Simulation summary

r2SCAN meta-GGA run on tetragonal PtPdAgAl (P4mm) finished: V/N = 15 Å^3/atom
DFT-LDA run on cubic AuBe (P2_13) finished: V/N = 12 Å^3/atom [experimental value: volume 12.71 Å³/atom (diffraction)]
DFT-LDA run on orthorhombic W3VSi4 (Pmmm) finished: V/N = 14 Å^3/atom
r2SCAN+D3(BJ) run on BaCa (R-3m) finished: V/N = 52 Å^3/atom
r2SCAN0 run on cubic elemental silicon (Si) (Ia-3) finished: V/N = 18 Å^3/atom [experimental value: volume 18.26 Å³/atom (diffraction)]
r2SCAN+D4 run on orthorhombic Ca2Al2Se5 (Ima2) finished: V/N = 24 Å^3/atom
BEEF-vdW run on orthorhombic AgAl3 (Cmcm) finished: V/N = 17 Å^3/atom
GGA-PBEsol run on orthorhombic Cu2SiSe2Te (Imm2) finished: V/N = 22 Å^3/atom
HSE06 hybrid DFT run on tetragonal Li2SrTiO4 (I-42m) finished: V/N = 12 Å^3/atom
GGA-PBEsol run on monoclinic La3Y2LuSb3As3 (Cm) finished: V/N = 28 Å^3/atom
r2SCAN+rVV10 run on CaPtP (I41md) finished: V/N = 19 Å^3/atom
HSE12s+SOC run on LaCd3Al2 (P6/mmm) finished: V/N = 23 Å^3/atom
HSE06+D3(BJ) run on trigonal HfPtS3Te (P3m1) finished: V/N = 21 Å^3/atom
HSEsol run on V (P6/mmm) finished: V/N = 13 Å^3/atom [experimental value: V (Im-3m): volume 13.72 Å³/atom (diffraction)]
r2SCAN meta-GGA run on Al4N3P (I-42m) finished: V/N = 12 Å^3/atom
HISS run on tetragonal CaAuZn2Sn (I4mm) finished: V/N = 22 Å^3/atom